Computed values

According to HSE06 hybrid DFT, Ti₂TaNi₂Al₅(101) (P4/mbm, No. 127) (3.6 Å thick film) (remark: doubtful: the gap is so narrow that the bands may be crossed or inverted) has a calculated band gap of 0.08 eV.

Experiment gives InTe (I4/mcm) a band gap of 0.22 eV (polycrystal, optical absorption). At the rev-vdW-DF2 level, InTe (C2/m, No. 12) (remark: doubtful: the gap is so narrow that the bands may be crossed or inverted) shows a calculated band gap of 0.04 eV.

At the DFT (PBEsol) level, BaRuZnP(100) (P4/nmm, No. 129) (5.9 Å thick film) shows a calculated band gap of 0.00 eV.

At the HSE06+D3(BJ) level, a 2D sheet of Hf₃Zr₂S₂Se₈ (Cm, No. 8) (2L) shows a calculated band gap of 1.27 eV.

According to r2SCAN meta-GGA, Sn2SiSe4 (Cm) has a calculated band gap of 0.67 eV.

At the HSE12s level, a sheet of Hf2TiS4Se2 (C2/m) (2 layers) shows a calculated band gap of 1.13 eV.

At the MS1 level, HfZrTi₂S₈ (P-1, No. 2) shows a calculated band gap of 0.75 eV.

According to DFT (PBEsol), Zr₄Ta₂C₅ (C2/m, No. 12) has a calculated band gap of 0.00 eV.

According to DFT-LDA, MoVSe₄ (Pm, No. 6) has a calculated band gap of 0.00 eV.

At the HSE06 hybrid DFT level, the (11-20) surface of BaCoF6 (R-3m) (7.3 Å film) shows a calculated band gap of 3.17 eV.

At the GAM level, ScPt₃Al₂(10-10) (P6₃/mmc, No. 194) (3.7 Å thick film) shows a calculated band gap of 0.00 eV.

At the HSE06 hybrid DFT level, a 2D sheet of AlSiTe (R-3m, No. 166) (1-layer) shows a calculated band gap of 2.16 eV.

According to WC, IrSbP(001) (P2₁/c, No. 14) (11.5 Å thick film) has a calculated band gap of 0.00 eV.

At the HSE06 hybrid DFT level, a slab model of the (10-10) surface of MgY₃N (~8 Å thick ({211} of the parent cubic lattice), outermost Y replaced by La) shows a calculated band gap of 0.00 eV.

According to DFT (PBEsol), a slab model of the (100) surface of V₃Ga₂ (≈10 Å thick, Ga → Al substitution at the outermost Ga sites) has a calculated band gap of 0.00 eV.

At the HSE06 hybrid DFT level, ordered Mg₂Si₀.₂₅Sn₀.₇₅ (Pm-3m, No. 221) shows a calculated band gap of 0.33 eV.